{"formula": "tetragonal Na3Nb(O2)4", "sg": "I-42m, No. 121", "xc": "hybrid DFT (HSE06)", "theoretical min. direct gap [eV]": 4.58}
{"formula": "Cs3Lu2Br9", "sg": "P-3m1", "xc": "hybrid DFT (HSE06)", "theoretical min. direct gap [eV]": 5.19}
{"formula": "rhombohedral KScSe2", "sg": "R-3m, No. 166", "xc": "hybrid DFT (HSE06)", "theoretical min. direct gap [eV]": 3.11}
{"formula": "rhombohedral Lu3AlO6", "sg": "R-3, No. 148", "xc": "r2SCANh", "theoretical min. direct gap [eV]": 6.07, "crystallographic density Dx [g/cc]": 8.74, "energy relative to competing phases [meV per atom]": 35}
{"formula": "trigonal MgB2Te2Cl2", "sg": "P3m1, No. 156", "xc": "hybrid DFT (HSE06)", "theoretical min. direct gap [eV]": 3.12}
{"formula": "rhombohedral Hg2I3Br", "sg": "R3m, No. 160", "xc": "hybrid DFT (HSE06)", "theoretical min. direct gap [eV]": 2.73}
{"formula": "tetragonal Na2HgGeTe4", "sg": "I-42m, No. 121", "xc": "HSEsol", "theoretical min. direct gap [eV]": 0.50, "theoretical energy gap including spin-orbit interaction [eV]": 0.36, "crystallographic density Dx [g/cc]": 5.93, "energy relative to competing phases [meV per atom]": 26}
{"formula": "monoclinic Rb2InCrCl6", "sg": "P21/c, No. 14", "xc": "r2SCAN+U", "theoretical min. direct gap [eV]": 1.38}
{"formula": "cubic KIn3Br4", "sg": "Pm-3m, No. 221", "xc": "hybrid DFT (HSE06)", "theoretical min. direct gap [eV]": 1.56}
{"formula": "monoclinic K2C2O5 (potassium pyrocarbonate)", "sg": "P21, No. 4", "xc": "hybrid DFT (HSE06)", "theoretical min. direct gap [eV]": 7.06}
{"formula": "orthorhombic CsCdAlSe3", "sg": "P2221, No. 17", "xc": "hybrid DFT (HSE06)", "theoretical min. direct gap [eV]": 2.57}
{"formula": "trigonal Rb3Lu3Te2S4", "sg": "P-3m1, No. 164", "xc": "hybrid DFT (HSE06)", "theoretical min. direct gap [eV]": 1.90}
{"formula": "Ba2BiScO6", "sg": "Fm-3m", "xc": "hybrid DFT (HSE06)", "theoretical min. direct gap [eV]": 3.59, "theoretical energy gap including spin-orbit interaction [eV]": 3.59}
{"formula": "monoclinic KCuFe2O4", "sg": "C2, No. 5", "xc": "DFT (r2SCAN)", "theoretical min. direct gap [eV]": 1.81}
{"formula": "orthorhombic AgGaCl4 (silver tetrachlorogallate)", "sg": "Cmcm, No. 63", "xc": "hybrid DFT (HSE06)", "theoretical min. direct gap [eV]": 4.07}
{"formula": "tetragonal Cs2Si2S5", "sg": "I-42m, No. 121", "xc": "hybrid DFT (HSE06)", "theoretical min. direct gap [eV]": 4.45}
{"formula": "tetragonal AgCa2LaSe4", "sg": "I4/mmm, No. 139", "xc": "DFT (r2SCAN)", "theoretical min. direct gap [eV]": 2.39}
{"formula": "hexagonal Tl2ThF6", "sg": "P-62m, No. 189", "xc": "hybrid DFT (HSE06)", "theoretical min. direct gap [eV]": 4.78}
{"formula": "matlockite-type barium fluorochloride", "xc": "hybrid DFT (HSE06)", "theoretical min. direct gap [eV]": 6.81}
{"formula": "LaBiO2Se", "sg": "Cmcm", "xc": "HSE06+D3", "theoretical min. direct gap [eV]": 3.07, "crystallographic density Dx [g/cc]": 8.28, "energy relative to competing phases [meV per atom]": -26}
{"formula": "Li2ZnSnSe4", "sg": "Pc", "xc": "hybrid DFT (HSE06)", "theoretical min. direct gap [eV]": 2.58, "experimental value": "band gap = 1.87 eV (monoclinic)"}
{"formula": "trigonal Al3AsO6", "sg": "P-3, No. 147", "xc": "hybrid DFT (HSE06)", "theoretical min. direct gap [eV]": 6.01}
{"formula": "orthorhombic AuCl (gold(I) chloride)", "sg": "Ibam, No. 72", "xc": "hybrid DFT (HSE06)", "theoretical min. direct gap [eV]": 3.27}
{"formula": "orthorhombic CuAlTe2 (copper aluminum ditelluride)", "sg": "Pmc21, No. 26", "xc": "HSEsol", "theoretical min. direct gap [eV]": 1.72, "crystallographic density Dx [g/cc]": 5.35, "energy relative to competing phases [meV per atom]": 11, "experimental value": "CuAlTe2 (I-42d): band gap = 2.06 eV; CuAlTe2 (chalcopyrite, I-42d): density = 5.5 g/cm³"}